Computed values

formula  symmetry  system  method  remark  result  measured
sodium niobium bismuth oxide Na2NbBiO6  R-3  -  MACE-MPA-0 (machine-learned potential)  -  bulk modulus B_0 118 GPa  -
sodium lanthanum sulfide NaLaS2  R-3m  -  PBE  doubtful; without LO-TO splitting  highest phonon wavenumber at q = 0 (without LO–TO splitting) 241 cm^-1  -
TlGaSb2  P4/mmm  -  PET-OMat-S (machine-learned potential)  doubtful: it relaxed to a cell whose proportions differ from the given one's by over 8%; without LO-TO splitting  highest phonon wavenumber at q = 0 (without LO–TO splitting) 90 cm^-1  -
tantalum zirconium nitride TaZrN2  P-6  -  PBEsol  -  mass per unit volume 10.46 g/cm3; average nearest-neighbor distance 2.155 Å; a-axis lattice constant 5.281 Å; c 5.921 Å; first-shell ⟨d⟩ at the Zr site 2.185 Å  -
Au3AsSe3  R3c  -  PBEsol  -  harmonic average of the effective mass of holes over crystal directions 0.478 m0  -
YCr5Fe7  Imm2  -2% biaxial strain in the (001) plane  PET-OMat-S (machine-learned potential)  -  strain energy 8.564 meV/atom; avg. in-plane stress (+ = tension) -5.670 GPa  -
antiperovskite Mn3ZnC  Pm-3m  spins ferromagnetic  PBE  -  a-axis lattice constant 3.871 Å; mass per unit volume 6.935 g/cm3; average nearest-neighbor distance 2.096 Å  Mn3ZnC (perovskite, Pm-3m): a = 3.92 Å
ordered Ga0.5Al0.5P0.5Sb0.5  Pmm2  at the lattice parameters of GaAlAsSb  LDA  doubtful: the gap is so narrow that the bands may be crossed or inverted  calculated band gap 0.12 eV  -
collapsed tetragonal CaFe2As2  -  under biaxial strain of -2.4% in the (110) plane, other dimensions fixed  PBEsol  -  average nearest-neighbor distance 2.414 Å; shortest center-to-vertex distance in the As coordination polyhedron 2.261 Å; largest As–ligand distance in the first coordination shell 2.261 Å  -
RuCo2NiSi8  Pmmm  -  GFN1-xTB (tight binding)  -  volume 14.6 Å^3/atom  -
ordered BaHg0.5Zn0.5O2  P2  -  LDA  -  CBM effective mass 0.68 m0  -
ordered Hf0.5Zr0.5N  P4/mmm  -  r²SCAN  -  volume 11.8 Å^3/atom  -
Y2O2Te  I4/mmm  under biaxial strain of +2% in the (001) plane  PBE  -  harmonic average of the effective mass of holes over crystal directions 0.433 m0  -
HfSnO4  P-3m1  at 2 GPa  PBE  -  a-axis lattice constant 6.265 Å; c 10.33 Å; mass per unit volume 3.416 g/cm3; average nearest-neighbor distance 1.924 Å; mean bond length between the Hf site and its 4 nearest neighbours 1.929 Å  -
LaZn2Pt3 intermetallic  Cmmm  uniaxial strain ε = +1.6% along [010]  PET-OMat-S (machine-learned potential)  -  volume 18.6 Å^3/atom  -
ordered Mg2Sn0.5Si0.5O4  F-43m  -  LAK  -  CBM effective mass 0.36 m0  -
tantalum vanadium nitride TaVN2  P3m1  uniaxially strained by -3% along [0001], zero transverse strain  WC  -  average DOS within approximately ±0.4 eV of the Fermi level 0.530 states/eV per atom  -
Bi5SbSe2Te7  P3m1  -  LDA  -  volume 31.6 Å^3/atom  -
InSb  P63mc  on the lattice of GaSb  r²SCAN  without LO-TO splitting  highest phonon wavenumber at q = 0 (without LO–TO splitting) 227 cm^-1  unstrained InSb (zincblende, F-43m): highest zone-centre phonon = 179.6 cm⁻¹ (300 K, polarized micro-Raman)
Ca2H3PO6  P-62m  uniaxially strained by +3.6% along [0001], zero transverse strain  PBEsol  -  strain energy 3.832 meV/atom; σ (uniaxial, tension positive) 3.784 GPa  -
GaAlAsBi  Pmm2  uniaxial strain ε = +1% along [001]  r²SCAN  -  calculated band gap 0.00 eV  -
Cs2PdI2F4  C2/m  uniaxial strain ε = -0.5% along [010]  PBE  -  strain energy 0.059 meV/atom; σ (uniaxial, tension positive) -0.101 GPa  -
HCoSe2  Cmcm  -  LDA  -  volume 15.8 Å^3/atom  -
vanadium ruthenium antimonide VRuSb  F-43m  at the lattice parameters of NbRuSb  HSE06+SOC  -  calculated minimum vertical band gap 1.580 eV  -
ruthenium cobalt silicide RuCo3Si8  Cmmm  -  PBEsol  -  a-axis lattice constant 7.577 Å; b-axis length 10.94 Å; c 3.782 Å; mass per unit volume 5.322 g/cm3; average nearest-neighbor distance 2.305 Å; shortest center-to-vertex distance in the Ru coordination polyhedron 2.407 Å  -
Mn3FePd3Ni  Imm2  -  PBEsol  not the ground state  a-axis lattice constant 3.925 Å; b-axis length 3.926 Å; c 13.97 Å; mass per unit volume 9.233 g/cm3; average nearest-neighbor distance 2.598 Å; shortest center-to-vertex distance in the Mn coordination polyhedron 2.574 Å  -
Hf2Zr2CN3  R-3m  -  PBE  -  a-axis lattice constant 3.251 Å; c 31.88 Å; mass per unit volume 10.13 g/cm3; average nearest-neighbor distance 2.273 Å; shortest center-to-vertex distance in the C coordination polyhedron 2.294 Å; largest C–ligand distance in the first coordination shell 2.294 Å  -
Au2MnSn  Fm-3m  -  PBEsol  -  volume 17.9 Å^3/atom  -
Ge3C  P-4m2  -  vdW-DF-cx  -  volume 16.9 Å^3/atom  -
ordered InP0.5Sb0.5  P3m1  -  SevenNet-l3i5 (machine-learned potential)  -  VRH shear modulus G 18.52 GPa; VRH Young's modulus 48.59 GPa; single-crystal elastic constant C11 67.17 GPa; single-crystal elastic constant C12 31.01 GPa; single-crystal elastic constant C13 27.75 GPa; single-crystal elastic constant C33 80.75 GPa  -
GaAlSb2  Cm  -0.8% uniaxial strain along [001]  LDA  -  strain energy 0.405 meV/atom; σ (uniaxial, tension positive) -0.547 GPa  -
PtIrSi2  Pmn21  -  PBEsol  -  formation energy from the elements -0.79 eV/atom  -